Simulation summary

At the DFT (PBEsol) level, H substituting for N (site 2 of 2) in CrWN2 (space group Cm) (1 in 16) shows a cell parameter a of 4.906 Å, a b of 2.867 Å, a unit cell dimension c of 5.455 Å, a mean distance between the dopant and its 6 nearest neighbours of 2.020 Å and a lattice volume change on a per-atom basis of -1.464 %.

According to DFT (r2SCAN), Ba2SiTe4 (space group P21/m) has a cell parameter a of 7.605 Å, a b of 7.677 Å, a unit cell dimension c of 9.672 Å, a mass density of 5.044 g/cm³, a mean nearest-neighbour distance of 2.793 Å and an angle between the a and c axes of the conventional cell of 108.5 degrees. When Ba2SiTe4 (P21/m) is measured, the density is 5.22 g/cm³ (monoclinic).

According to DFT (r2SCAN), a mercury substitutional on gold (site 2 of 2) in Ba6IrPtAu2 (space group R3, #146) (doped with 12.5% mercury) has a cell parameter a of 8.032 Å, a unit cell dimension c of 21.97 Å, a mean distance between the dopant and its 6 nearest neighbours of 3.446 Å and a lattice volume change on a per-atom basis of 0.637 %.

At the DFT (r2SCAN) level, Ga substituting for C in SiC2N4 (space group Pn-3m) (1 in 16) shows a cell parameter a of 6.612 Å, a mean distance between the dopant and its 2 nearest neighbours of 1.682 Å and a lattice volume change on a per-atom basis of -1.402 %.

At the DFT (r2SCAN) level, LaInOSe2 (space group Aem2, #39) shows a cell parameter a of 13.42 Å, a b of 5.831 Å and a unit cell dimension c of 5.927 Å.

At the hybrid DFT (HSE06) level, Cs4In2S5 (space group P-1, #2) shows a cell parameter a of 7.962 Å, a b of 9.872 Å and a unit cell dimension c of 11.23 Å. Measurements on Cs4In2S5 (P-1) find a = 9.687, b = 11.155, c = 7.788 Å (single crystal, 123 K, single-crystal X-ray diffraction, on the paper's own axes).

At the DFT (r2SCAN) level, a zirconium substitutional on indium in indium arsenide (1 out of 27) shows a cell parameter a of 6.120 Å, a mean distance between the dopant and its 4 nearest neighbours of 2.625 Å and a lattice volume change on a per-atom basis of 0.586 %.

At the DFT (r2SCAN) level, Ca substituting for La in La4Rh (space group I41/amd) (1 in 24) shows a cell parameter a of 8.895 Å, a unit cell dimension c of 8.779 Å, an avg. dopant–NN distance of 2.889 Å and a lattice volume change on a per-atom basis of 0.183 %.

At the DFT (r2SCAN) level, KNaNbOF5 (space group P4/nmm) shows a cell parameter a of 5.900 Å, a unit cell dimension c of 8.492 Å, a mass density of 2.989 g/cm³, a mean nearest-neighbour distance of 2.063 Å and a minimum interatomic distance of 1.725 Å. When it is measured, a = 5.914, c = 8.511 Å (single crystal, 100 K, single-crystal X-ray diffraction).

According to DFT (r2SCAN), MgZnO2 (space group P-4m2, #115) has a cell parameter a of 3.232 Å and a unit cell dimension c of 9.052 Å.

At the DFT (r2SCAN) level, Cd substituting for Ag in AgHg2GaS4 (space group I-42m) (1 in 4) shows a cell parameter a of 5.840 Å, a unit cell dimension c of 11.33 Å, a mean distance between the dopant and its 4 nearest neighbours of 2.591 Å and a lattice volume change on a per-atom basis of 1.613 %.

According to DFT (r2SCAN), GaAl5Sb6 (space group Pmm2) has a cell parameter a of 4.367 Å, a b of 13.10 Å and a unit cell dimension c of 6.161 Å.

According to DFT (r2SCAN), NbRu2Al (space group P4/mmm, #123) has a cell parameter a of 3.101 Å, a unit cell dimension c of 6.070 Å, a mass density of 9.162 g/cm³, a mean nearest-neighbour distance of 2.658 Å and a minimum interatomic distance of 2.649 Å.

At the DFT (r2SCAN) level, a niobium substitutional on indium in indium sulfide (space group R-3c, #167) (1 out of 12) shows a cell parameter a of 6.598 Å, a mean distance between the dopant and its 6 nearest neighbours of 2.536 Å and a lattice volume change on a per-atom basis of -0.499 %.

At the DFT (PBEsol) level, Br substituting for O in GdCu2O4 (space group I41/a) (1 in 16) shows a cell parameter a of 5.792 Å, a unit cell dimension c of 9.731 Å, a mean distance between the dopant and its 2 nearest neighbours of 2.276 Å and a lattice volume change on a per-atom basis of 6.345 %.

According to rVV10, MnCo2Se6 (space group C2/m, #12) has a cell parameter a of 12.41 Å, a b of 3.544 Å, a unit cell dimension c of 8.168 Å, a mass density of 6.124 g/cm³, a mean nearest-neighbour distance of 2.415 Å and an angle between the a and c axes of the conventional cell of 102.5 degrees.

According to DFT (r2SCAN), a manganese substitutional on silicon in K2NiF4-type dicalcium silicate (1 out of 5) has a cell parameter a of 3.592 Å, a unit cell dimension c of 11.67 Å, a mean distance between the dopant and its 6 nearest neighbours of 1.871 Å and a lattice volume change on a per-atom basis of 1.720 %.

At the DFT (PBEsol) level, Ru4FeAl3 (space group P4/mmm, #123) shows a cell parameter a of 4.176 Å and a unit cell dimension c of 5.938 Å.

According to DFT (r2SCAN), PbNbO3 (space group Pm-3m) has a cell parameter a of 4.058 Å.

According to DFT (r2SCAN), a tellurium substitutional on bismuth in rhombohedral bismuth ferrite (1 out of 6) has a cell parameter a of 5.609 Å, a unit cell dimension c of 13.93 Å, a mean distance between the dopant and its 6 nearest neighbours of 2.260 Å and a lattice volume change on a per-atom basis of 1.583 %.

According to DFT (r2SCAN), a thallium substitutional on aluminum in Co2AlSi2 (space group P-3m1, #164) (1 out of 6) has a cell parameter a of 3.952 Å, a unit cell dimension c of 4.588 Å, a mean distance between the dopant and its 6 nearest neighbours of 2.474 Å and a lattice volume change on a per-atom basis of 3.114 %.

At the DFT (r2SCAN) level, Y2Au4ZnGa3 (space group C222, #21) shows a cell parameter a of 6.085 Å, a b of 6.115 Å and a unit cell dimension c of 10.49 Å.

According to DFT (PBEsol), Ti4MnFe2Pd (space group P4/mmm, #123) has a cell parameter a of 4.177 Å, a unit cell dimension c of 6.042 Å, a mass density of 7.316 g/cm³, a mean nearest-neighbour distance of 2.557 Å, an average distance from Mn to its 8 nearest neighbors of 2.535 Å and an average distance from Fe to its 8 nearest neighbors of 2.578 Å.

At the DFT (r2SCAN) level, Sc8Se (space group P-62m) shows a cell parameter a of 8.325 Å, a unit cell dimension c of 3.514 Å, a mass density of 3.454 g/cm³, a mean nearest-neighbour distance of 2.971 Å and an average distance from Se to its 6 nearest neighbors of 2.806 Å.

At the DFT (r2SCAN) level, a titanium substitutional on indium in indium monosulfide (space group Pnnm, #58) (doped with 6.25% titanium) shows a cell parameter a of 4.030 Å, a b of 11.32 Å, a unit cell dimension c of 3.996 Å, a mean distance between the dopant and its 4 nearest neighbours of 2.436 Å and a lattice volume change on a per-atom basis of -8.303 %.

At the hybrid DFT (HSE06) level, Cd2Zn4S3Se3 (space group P3m1) shows a cell parameter a of 4.016 Å and a unit cell dimension c of 20.04 Å.

According to DFT (r2SCAN), In2Ga3Al2N7 (space group Cm, #8) has a cell parameter a of 10.81 Å, a b of 3.244 Å and a unit cell dimension c of 9.756 Å.

At the DFT (r2SCAN) level, a nitrogen substitutional on carbon (site 2 of 2) in Ti4C3S (space group P63/mmc, #194) (doped with 16.7% nitrogen) shows a cell parameter a of 3.126 Å, a unit cell dimension c of 21.16 Å, a mean distance between the dopant and its 6 nearest neighbours of 2.153 Å and a lattice volume change on a per-atom basis of -0.839 %.

At the DFT (r2SCAN) level, F substituting for O in Ba2YSnO6 (space group Fm-3m) (1 in 18) shows a cell parameter a of 8.535 Å, a mean distance between the dopant and its 2 nearest neighbours of 2.274 Å and a lattice volume change on a per-atom basis of -0.266 %.

At the DFT (r2SCAN) level, Mg2Cd3S4Te (space group I-4m2, #119) shows a cell parameter a of 4.224 Å and a unit cell dimension c of 29.10 Å.

At the DFT (r2SCAN) level, a germanium substitutional on indium in In2Ga2PAs3 (space group Cmm2, #35) (1 out of 8) shows a cell parameter a of 8.203 Å, a b of 8.227 Å, a unit cell dimension c of 5.864 Å, a mean distance between the dopant and its 4 nearest neighbours of 2.495 Å and a lattice volume change on a per-atom basis of -0.410 %.

According to DFT (PBEsol), Sn5Se4 (space group P21/c) has a cell parameter a of 7.367 Å, a b of 5.676 Å, a unit cell dimension c of 12.13 Å, a mass density of 6.088 g/cm³, a mean nearest-neighbour distance of 2.712 Å and an angle between the a and c axes of the conventional cell of 102.1 degrees.